First-principles data

At the r2SCAN0 level, YB₆ (Pm-3m, #221) shows an atomic volume of 10 Å³/atom. At the revPBE+D3 level, SrMn₂As₂ (P-3m1, #164) shows a spin contribution to the Mn magnetic moment of 3.47 μB. Measurements on it find an ordered moment of 3.6 μB (trigonal CaAl2Si2-type, for Mn, neutron diffraction). At the r2SCAN level, CsBi₃Se₅ (Pnma, #62) shows an atomic volume of 33 Å³/atom. Measurements on it find a volume of 32.86 Å³/atom (293 K, diffraction). According to r2SCAN0, alpha-NiS (P63/mmc) has an enthalpy of formation of -1.0 eV/atom. When it is measured, the formation enthalpy is -92.8 kJ/mol, or -0.481 eV/atom (NiAs type, 298 K). According to HSE06, MnSiO₃ clinopyroxene has a calculated min. direct gap of 4.21 eV. At the vdW-DF-cx level, AgAuTe4 (P2/c) shows an enthalpy of formation of 0.0 eV/atom. At the RPBE level, rock-salt CsF (Fm-3m, #225) shows a high-frequency dielectric constant of 2.15. When CsF (Fm-3m) is measured, the electronic permittivity is 2.16 (293 K). According to PBE+U, tetragonal BaWO₄ (remark: the highest of several in any direction) has a LO(Γ) frequency of 867 cm-1. At the PBE0 level, 1:2 ordered perovskite Ba₃MgTa₂O₉ (geometry optimized with r2SCAN) shows a calculated min. direct gap of 5.82 eV. According to r2SCAN+rVV10, B1 RbF has an ωTO(Γ) of 168 cm-1. As measured, it has a zone-centre TO phonon of 155.9 cm⁻¹ (300 K). At the PBE level, beta-Cs₂SO₄ (remark: the highest of several in any direction) shows a LO(Γ) frequency of 1100 cm-1. According to LDA, Ca4GdO(BO3)3 (Cm) has a second-order elastic constant C33 of 177 GPa, a second-order elastic constant C44 of 24.6 GPa and a second-order elastic constant C66 of 51.5 GPa. According to r2SCAN, RbTiO(AsO₄) (Pna2₁, #33) (remark: of the electrons alone, at long wavelengths) has an index of refraction of 1.89 and an optical birefringence of 0.107. Experiment gives it a refractive index of 1.8363 (single crystal, at 632.8 nm, middle principal value, 293 K) and a size of the birefringence of 0.0782 (at 1064 nm). At the HSE06 level, RbSb (P2₁2₁2₁, #19) shows a lattice parameter a of 7.249 Å, a cell parameter along the b axis of 7.477 Å and a lattice constant c of 12.939 Å. As measured, it has a = 7.315, b = 7.197, c = 12.815 Å (on the paper's own axes). According to HSEsol, β-GaS (P63/mmc) has a polycrystalline shear modulus G of 15.8 GPa, an E (polycrystalline average) of 38.6 GPa, a Poisson coefficient ν in the isotropic approximation of 0.218, a second-order elastic constant C11 of 120 GPa, a second-order elastic constant C12 of 29.9 GPa and a second-order elastic constant C13 of 3.5 GPa. In experiments on it, the C11 is 155 GPa (β, neutron scattering), the C12 is 33.4 GPa (Brillouin scattering by Polian et al.) and the C13 is 15 GPa (β, single crystal, Brillouin scattering). According to G0W0@r2SCAN, cassiterite (SnO₂) (geometry optimized with r2SCAN) has a calculated min. direct gap of 3.36 eV. When SnO2 (P42/mnm) is measured, the band gap is 3.7 eV (rutile, 0 K). At the B3LYP level, CdCl2-type CoCl₂ (R-3m, #166) (remark: it relaxed far from the starting structure) shows a calculated energy gap of 4.1 eV. In experiments on CoCl2 (R-3m), the optical gap is 3.35 eV (single crystal, charge-transfer absorption edge). According to PBE0, defect chalcopyrite HgGa2Se4 (I-4) has an enthalpy of formation of -0.6 eV/atom. At the BLYP level, matlockite-type BiOBr (remark: it relaxed far from the starting structure; without LO-TO splitting) shows a top zone-centre optical mode of 463 cm-1. According to HISS, Ag₂WO₄ (Pnn2, #34) (geometry optimized with r2SCAN) has a calculated min. direct gap of 3.62 eV. Measurements on it find an optical gap of 3.22 eV (at an unstated temperature, on a commercial sample). According to LAK, TlBiS₂ (R-3m, #166) has an atomic volume of 29 Å³/atom. In experiments on TlBiS2 (R-3m), the volume is 26.59 Å³/atom (295 K, diffraction). According to vdW-DF2, Fe₂BP₃O₁₂ (P6₃/m, #176) has an enthalpy of formation of -2.1 eV/atom. At the LAK level, In₂BP₃O₁₂ (P6₃/m, #176) shows a lattice parameter a of 8.217 Å and a lattice constant c of 7.811 Å. In experiments on In2BP3O12 (P63/m), a = 8.17, c = 7.737 Å (293 K, diffraction). At the MS2 level, C15 LuFe₂ (Fd-3m, #227) shows a spin contribution to the Lu magnetic moment of 0.26 μB and a spin contribution to the Fe magnetic moment of 1.86 μB. As measured, it has an ordered moment of 1.67 μB (for Fe, polarized neutron scattering). According to r2SCAN0, h-YInO₃ has a high-frequency dielectric constant of 3.61. At the PBE0 level, pyrite-type MnTe₂ (Pa-3, #205) shows a calculated min. direct gap of 1.56 eV. At the r2SCANh level, C40 VSi₂ shows an atomic volume of 12 Å³/atom. Experimentally, it has a volume of 12.82 Å³/atom (diffraction). According to r2SCAN+rVV10, ZrIrSn (P-62c) has a cohesive energy (Ec) of 6.53 eV/atom. According to PBEsol, Ga₂Sn₂S₅ (Pna2₁, #33) has a lattice parameter a of 12.337 Å, a cell parameter along the b axis of 6.198 Å and a lattice constant c of 10.777 Å. As measured, Ga2Sn2S5 (Pna21) has a = 12.41, b = 6.22, c = 10.88 Å (diffraction, on the paper's own axes). At the HSE06 level, KTaO₃ (Pm-3m, #221) (remark: the highest of several) shows a LO(Γ) frequency of 806 cm-1. At the r2SCANh level, rock-salt BaSe (Fm-3m, #225) shows a polycrystalline shear modulus G of 23.2 GPa, an E (polycrystalline average) of 58.1 GPa, a Poisson coefficient ν in the isotropic approximation of 0.252, a second-order elastic constant C11 of 88.9 GPa, a second-order elastic constant C12 of 14.2 GPa and a second-order elastic constant C13 of 14.2 GPa. According to PBEsol, KCl (remark: without LO-TO splitting) has a top zone-centre optical mode of 138 cm-1. Measurements on KCl (Fm-3m) find a highest zone-centre phonon of 145.4 cm⁻¹.